Calculated properties

compound & space group & case & functional & remark & highest zone-center phonon frequency [cm⁻¹] & expt. \\
\hline
cubic perovskite CdCsF3 & Pm-3m & - & r2SCAN & without LO-TO splitting & 386 & - \\
C11b WSi2 & - & -1.5% isotropic strain within the (100) plane & MACE-MPA-0 (machine-learned potential) & without LO-TO splitting & 428 & WSi2 (I4/mmm): highest zone-centre phonon = 450 cm⁻¹ (film, Raman scattering) \\
wurtzite AlAs & P63mc & -2% biaxial strain in the (10-10) plane & GFN1-xTB (tight binding) & without LO-TO splitting & 366 & unstrained AlAs (zinc blende, F-43m): highest zone-centre phonon = 363 cm⁻¹ (Raman) \\
Ni3Pd2Co3 & Pm & - & MACE-MPA-0 (machine-learned potential) & without LO-TO splitting & 259 & - \\
MgPb3O4 & P4/mmm & - & PBEsol & without LO-TO splitting & 580 & - \\
Ba2TiPbO6 & P4/mmm & - & SevenNet-l3i5 (machine-learned potential) & without LO-TO splitting & 628 & - \\
ordered Ca0.5Sr0.5ZrO3 & P4/mmm & - & rigid-ion Morse (force field) & without LO-TO splitting & 920 & - \\
KSc2AgSe4 & P2/m & - & PET-MAD-S 1.6 (machine-learned potential) & without LO-TO splitting & 298 & - \\
AgTi2 & I4/mmm & +1.5% strain applied along the [110] axis & LDA & without LO-TO splitting & 303 & - \\
ordered ZnS0.75Se0.25 & P3m1 & pressurized to 4.5 GPa & CHGNet 0.3.0 (machine-learned potential) & without LO-TO splitting & 298 & - \\
C & Fd-3m & - & PBEsol & without LO-TO splitting & 1306 & highest zone-centre phonon = 1332 cm⁻¹ (diamond, single crystal, T2g, Raman) \\
AlBN2 & R3m & -1% isotropic strain within the (0001) plane & PBEsol & without LO-TO splitting & 1025 & - \\
ordered Hg0.5Zn0.5Se0.5Te0.5 & Pmm2 & - & LDA & without LO-TO splitting & 202 & - \\
TaNb4N5 & P-6m2 & - & PET-OMat-S (machine-learned potential) & without LO-TO splitting & 648 & - \\
Mg2SSe & P-4m2 & - & LDA & without LO-TO splitting & 332 & - \\
CuMg2PAs & P3m1 & - & PBE & without LO-TO splitting & 351 & - \\